Calculated properties

At the HSE06@PBE level, K2BaGeO4 (I-4, tetragonal) (P = 3 GPa) shows a computed band gap of 4.88 eV.
According to PBE+D3, ordered Ga0.5Al0.5N (P3m1, trigonal) (remark: without LO-TO splitting) has a highest zone-center phonon frequency of 712 cm-1.
According to PBE, CdAl2CGe (P3m1, trigonal) has a formation energy of 0.20 eV/atom.
At the PBEsol level, a nanosheet of SnSb2Te4 (isotropic in-plane strain of -1.2%) shows an electron affinity of 4.24 eV.
According to PBE, TaIrO4 (Cmmm, orthorhombic) (lattice fixed to that of TaNbO4) has a net magnetic moment of 0.03 μB/atom.
At the PBEsol level, Sn2GeSiO8 (Pm, monoclinic) ((001)-plane biaxial strain: +1.5%) shows a lattice constant a of 4.572 Å, a lattice constant b of 3.061 Å, a lattice constant c of 9.008 Å, a density of 6.141 g/cm³, a mean distance to the nearest neighbour of 1.905 Å and a shortest distance from Si to its first shell of neighbours of 1.754 Å.
According to MACE-MPA-0 (machine-learned potential), Co2NiCu (Imm2, orthorhombic) has a shear modulus (Hill average) of 77.76 GPa, a Young's modulus (Hill average) of 203.9 GPa, a Poisson's ratio (Hill average) of 0.311, a longitudinal speed of sound in a polycrystal of 5.640 km/s, a transverse speed of sound in a polycrystal of 2.953 km/s and an elastic Debye temperature of 439.8 K.
At the PBE0@PBE level, LaYAl2O6 (R32) shows a computed band gap of 7.40 eV.
At the LDA level, SnS (Cmce, orthorhombic) shows a volume of 23.5 Å³/atom. Measurements on SnS (Pnma) find a volume of 24.31 Å³/atom (diffraction).
At the PBEsol level, In4PAs2Sb (Pmm2, orthorhombic) ((001)-plane biaxial strain: -2.4%) shows a lattice constant a of 4.237 Å, a lattice constant b of 8.508 Å, a lattice constant c of 6.288 Å, a density of 5.582 g/cm³, a mean distance to the nearest neighbour of 2.599 Å and a shortest distance from In to its first shell of neighbours of 2.537 Å.
According to LDA, HgAu2N (P4/mmm) (remark: doubtful: it includes the strain energy of another functional's geometry) has a formation energy of 0.86 eV/atom.
According to PBEsol, hcp Ir (P63/mmc) (+1.5% biaxial strain in the (11-20) plane) (remark: doubtful) has a mean Fermi velocity of 5.096 10⁵ m/s.
At the PBE level, Bi2ScAlO6 (P4/mmm, tetragonal) (P = 4 GPa) (remark: doubtful) shows a hole mass (harmonic mean over directions) of 1.467 m_e.
At the PBE level, ScGa2AlO6 (P4/mmm, tetragonal) (P = 9 GPa) shows a density of states within about 0.2 eV of the Fermi level of 0.562 states/eV per atom.
At the AM05 level, CuAlTi2O6 (R3, rhombohedral) ((0001)-plane biaxial strain: +1.2%) shows a computed band gap of 1.04 eV.
At the Vashishta (force field) level, wurtzite InP (P6_3mc, hexagonal) shows a bulk modulus of 68 GPa. As measured, InP (F-43m) has a bulk modulus of 71 GPa (from measured elastic constants).
At the mBJ level, lithium niobite (LiNbO2) shows a mean electron effective mass of 1.87 m_e.
According to PBE, ordered Ge2.5Si1.5C (Cm, monoclinic) has a volume of 17.4 Å³/atom.
At the EAM (force field) level, AgAl3 (Cmmm, orthorhombic) (+0.8% [010] uniaxial strain) shows a volume of 16.7 Å³/atom.
According to PBE, PdNi3 (Pmmm, orthorhombic) has a net magnetic moment of 0.58 μB/atom. Experimentally, Ni0.75Pd0.25 (alloy, Fm-3m) has a saturation moment per atom of 0.59 μB.
At the PET-OMat-S (machine-learned potential) level, Fe2Mo (P6_3/mmc, hexagonal) shows a formation energy of -0.01 eV/atom.
At the PBE+D3(BJ) level, SnNbS2Se2 (P3m1, trigonal) shows a volume of 21.2 Å³/atom.
At the PET-MAD-S 1.6 (machine-learned potential) level, CdBe4S5 (R3m, rhombohedral) shows an elastic constant C44 of 37.94 GPa.
According to PET-OMAD-S (machine-learned potential), ordered GaP0.5As0.5 (Pmn2_1, orthorhombic) has a lowest optical phonon at the zone centre (negative if imaginary) of 67.78 cm⁻¹.
According to PBE, NbWRh3Co3 (P-4m2, tetragonal) has a density of states within about 0.2 eV of the Fermi level of 0.816 states/eV per atom, a spin polarisation near the Fermi level of 9.73 % and a largest spin moment on one atom of 0.326 μB.
According to r²SCAN, ordered RuGe0.75Si0.25 (R3, rhombohedral) ((0001)-plane biaxial strain: -2.25%) has a lattice constant a of 6.695 Å, a lattice constant c of 8.396 Å, a density of 9.941 g/cm³, a mean distance to the nearest neighbour of 2.422 Å, a shortest distance from Ge to its first shell of neighbours of 2.419 Å and a longest distance from Ge to its first shell of neighbours of 2.998 Å.
At the r²SCAN level, AlTaO4 (C2/c, monoclinic) (remark: doubtful: it includes the strain energy of another functional's geometry) shows an energy relative to the P-4m2 structure of -156.7 meV/atom.
According to PBE, quartz-type GeO2 (+2.4% (0001) biaxial strain, out-of-plane dimension fixed) has a computed band gap of 2.99 eV. Experiment gives unstrained GeO2 (hexagonal, quartz type, P3121) a band gap of 6.6 eV.
At the HSE06@PBE level, YGa3O6 (R3, rhombohedral) ((0001)-plane biaxial strain: -2%) shows a computed band gap of 4.44 eV.
According to PBEsol, NbP (I4_1md, tetragonal) (+2% (001) biaxial strain, out-of-plane dimension fixed) has a computed band gap of 0.00 eV. Experimentally, unstrained NbP (I41md) has a band gap of 0 eV (a metal, no gap).
According to MACE-MPA-0 (machine-learned potential), Mg2Cd6S3Se5 (Cm) (+2% biaxial strain in the (001) plane) has an energy relative to the unstrained cell of 4.154 meV/atom and a mean in-plane stress, positive in tension of 1.183 GPa.
At the PBE level, ordered GaAs0.5Sb0.5 (P3m1, trigonal) (remark: doubtful) shows an elastic constant C44 of 26.58 GPa, a Poisson's ratio (Hill average) of 0.236, a Vickers hardness (empirical estimate) of 4.926 GPa, a longitudinal speed of sound in a polycrystal of 4.263 km/s, a transverse speed of sound in a polycrystal of 2.506 km/s and an elastic Debye temperature of 276.1 K.